According to WC, a 2D sheet of Pd$_{5}$AlI$_{2}$ has a calculated bandgap of 0.00 eV.
At the PBE level, Mn11Fe12C6 in Fm-3m shows a net magnetic moment μ of 1.04 μ_B/atom.
According to PBE, a 2D sheet of AuCl (ε$_{biax}$ = -0.5% in plane) has an ionization potential of 5.81 eV.
According to bond-order (force field), rhombohedral ordered Cd$_{0.5}$Zn$_{0.5}$Te in R3m, no. 160 (biaxially strained by +2% in the (0001) plane) (remark: without LO-TO splitting) has a highest Γ-point phonon frequency of 221 cm⁻¹.
According to HSE06, 2H-InAs (ε$_{biax}$ = +1% in the (0001) plane, all other strains zero) has a calculated bandgap of 0.42 eV. As measured, InAs (wurtzite, P63mc) has a band gap of 0.44 eV (nanostructure, 300 K, polarized photocurrent spectroscopy).
At the LDA level, tetragonal In$_{3}$AsSb$_{2}$ in I-4m2, no. 119 shows an E$_{f}$ of -0.11 eV/atom.
According to Stillinger-Weber (force field), orthorhombic CdZnSSe in Pmm2, no. 25 (ε$_{biax}$ = +2.25% in the (100) plane, all other strains zero) has a lowest q = 0 optical phonon frequency ν$_{opt}$ (minus sign if imaginary) of 125.0 cm⁻¹.
At the HSEsol level, a 2D sheet of MgCl$_{2}$ shows an ionization potential of 9.23 eV.
At the PBE+D3 level, rhombohedral ordered In$_{0.4}$Ga$_{0.6}$N in R3m, no. 160 (biaxially strained by -1% in the (0001) plane) shows a calculated bandgap of 0.29 eV. In experiments on In0.4Ga0.6N (alloy, P63mc), the band gap is 2.05 eV (film, optical transmission).
At the PET-OMat-S (machine-learned potential) level, tetragonal CaPd$_{2}$As$_{2}$ in I4/mmm, no. 139 (ε$_{biax}$ = -4.5% in the (001) plane, all other strains zero) shows an E$_{strain}$ of 49.50 meV per atom and an avg. in-plane stress (+ = tension) of -9.978 GPa.
According to LDA, orthorhombic Mn$_{2}$ZnS$_{3}$ in Immm, no. 71 (remark: not the ground state) has a D(E) averaged from about 0.2 eV below to about 0.2 eV above E$_{F}$ of 0.596 states/eV per atom, a DOS spin polarization near E$_{F}$ of -26.39 % and a max. atomic spin moment m$_{s}$ of 3.630 μ_B.
At the PET-OMat-S (machine-learned potential) level, orthorhombic SmLaRh$_{2}$Cu$_{2}$ in Imm2, no. 44 (remark: without LO-TO splitting) shows a highest Γ-point phonon frequency of 253 cm⁻¹.
According to PBE, monoclinic MgCd$_{3}$Zn$_{4}$O$_{8}$ in Pm, no. 6 (+1.5% uniaxial strain parallel to [001]) has an average electron effective mass of 0.11 m₀.
At the PBEsol level, orthorhombic InSbTe$_{4}$ in Cmmm, no. 65 shows an E$_{f}$ of 0.15 eV/atom.
At the PBEsol level, Li4MgCdO4 in C2/m shows a mean Cd-site bond distance (CN = 4) of 2.200 Å.
At the PBE level, Pb2SSe in R-3m (started as Cm) shows an E$_{f}$ of -0.55 eV/atom.
According to PBE, tetragonal YPdGaO$_{4}$ in I4mm, no. 107 has a crystal density of 5.727 g/cc, an average nearest-neighbor distance ⟨d$_{NN}$⟩ of 2.038 Å, a cell length a of 3.885 Å, a c-axis lattice parameter of 12.64 Å and a mean Ga-site bond distance (CN = 4) of 1.983 Å.
At the PBEsol level, a 2D sheet of SnZnTe$_{2}$ (ε$_{biax}$ = +3% in plane) (remark: doubtful) shows an average electron effective mass of 0.13 m₀.
According to PBEsol, a 2D sheet of PdTaNbTe$_{6}$ has a calculated bandgap of 0.00 eV.
At the GW (G₀W₀@PBE) level, tetragonal PtS shows a calculated minimum direct band gap of 1.162 eV. In the lab, it shows an optical gap of 0.8 eV (298 K).
At the LDA level, rhombohedral CdCl$_{2}$ in R-3m, no. 166 (biaxially strained by -1.5% in the (0001) plane) shows a calculated bandgap of 3.25 eV. As measured, unstrained CdCl2 (R-3m) has a band gap of 6.4 eV (single crystal, near-normal-incidence reflectance).
According to LAK, a 2D sheet of GeSSe (ε$_{biax}$ = +1% in plane) (remark: doubtful) has a conduction band minimum below the vacuum level of 5.88 eV.
At the HSE06@PBE level, BaO in P4/nmm shows a calculated bandgap of 5.07 eV. In the lab, BaO (rocksalt, Fm-3m) shows a band gap of 4.0 eV.
According to LDA, CoGe in P63/mmc has an E$_{f}$ of -0.27 eV/atom.